When RbCO3 (R-3c) (-3.6% biaxial strain in the (11-20) plane, other dimensions held) is calculated with HSE06, the calculated E_gap is 0.00 eV. When trigonal CsIrO2 (P-3m1) is calculated with optB86b-vdW, the min. optical phonon freq. at Γ (imag. as negative) is 37.53 cm⁻¹. When cubic H6IrRbSr (F-43m) is calculated with LDA, the atomic volume is 13.0 Å³/atom. We ran WC on monoclinic BGaP4Y2 (Pm) (at the lattice parameters of GaIn2BP4) (remark: doubtful: the gap is so narrow that the bands may be crossed or inverted) and found that its calculated E_gap is 0.12 eV. When monoclinic AgGe2H6Na (Pm) is calculated with PBEsol, the bulk modulus K is 12 GPa. When orthorhombic AsIn5N2P2 (Imm2) is calculated with PET-OMat-S+D3(BJ) (machine-learned potential), the atomic volume is 21.6 Å³/atom. We ran TASK on orthorhombic ordered SnS0.5Te0.5 (Pmn2_1) (at the lattice parameters of Ge2STe) and found that its calculated lowest direct band-gap energy E_dir is 1.236 eV. We ran r2SCAN+rVV10 on tetragonal AgZr3 (I4/mmm) (at the lattice parameters of MgZr3) and found that its density of states N(E) averaged over approximately EF ± 0.2 eV is 1.244 states/eV per atom and its mean Fermi speed is 2.530 10⁵ m/s. We ran r²SCAN on monoclinic AlAs3NSb3 (Cm) (remark: doubtful: it relaxed to a cell whose proportions differ from the given one's by over 8%) and found that its calculated lowest direct band-gap energy E_dir is 0.540 eV. We ran PBEsol on tetragonal AlBIn2Sb4 (P-42m) and found that its bulk modulus K is 55 GPa. When rhombohedral Br6CdNa2Sn (R3) is calculated with vdW-DF3-opt1, the calculated E_gap is 2.17 eV. When Al4SbBi3 (P-43m) is calculated with r²SCAN, the conduction-band effective mass is 0.03 m0. We ran MACE-MPA-0 (machine-learned potential) on cubic Au2GeZn (Fm-3m) and found that its min. optical phonon freq. at Γ (imag. as negative) is 58.75 cm⁻¹. When ZrNbFe2 (P4/mmm) is calculated with HSE06 (remark: doubtful), the E_f is 0.08 eV atom⁻¹. When tetragonal Ge2HgNiY (I-4m2) (+0.75% isotropic strain within the (001) plane) is calculated with r2SCAN+rVV10, the atomic volume is 18.5 Å³/atom. When trigonal CaCoO6Pt (P312) is calculated with PET-OMat-S (machine-learned potential) (remark: without LO-TO splitting), the highest-frequency Γ mode without LO–TO splitting is 625 cm⁻¹. We ran PBEsol on monoclinic AuI2Tl (C2/m) and found that its atomic volume is 39.0 Å³/atom. When rhombohedral KN3 (R-3m) (under +6.75% shear between [1-100] and [11-20]) is calculated with PBEsol, the energy relative to the unstrained structure is 1.707 meV/atom and the shear stress is 0.402 GPa. We ran PET-OMAD-S (machine-learned potential) on orthorhombic ordered Ta0.25Nb0.75Mo (Pmm2) and found that its shear modulus (VRH average) is 65.16 GPa, its aggregate Young's modulus Y (VRH) is 177.2 GPa, its Poisson's ratio (Hill) is 0.360, its longitudinal wave speed cL in a polycrystal is 5.321 km/s, its transverse wave speed cT in a polycrystalline solid is 2.490 km/s and its Debye temperature from elastic constants is 326.8 K. We ran PBEsol on rhombohedral ordered Ga0.75Al0.25N (R3m) and found that its calculated E_gap is 2.10 eV. When Ga0.75Al0.25N (alloy, P63mc) is measured, the band gap is 3.95 eV (film, 106 nm, 300 K, spectroscopic ellipsometry). We ran LDA on HfNb3V2N6 (P3m1) and found that its calculated E_gap is 0.00 eV. When SnGeBi2Se5 (R3m) is calculated with LC-ωPBE, the calculated E_gap is 3.29 eV. We ran AM05 on Al2InGaAsSb3 (Amm2) and found that its bulk modulus K is 50 GPa. We ran DD-RSH-CAM+SOC on monoclinic HfI2O (Cm) and found that its calculated E_gap is 1.68 eV.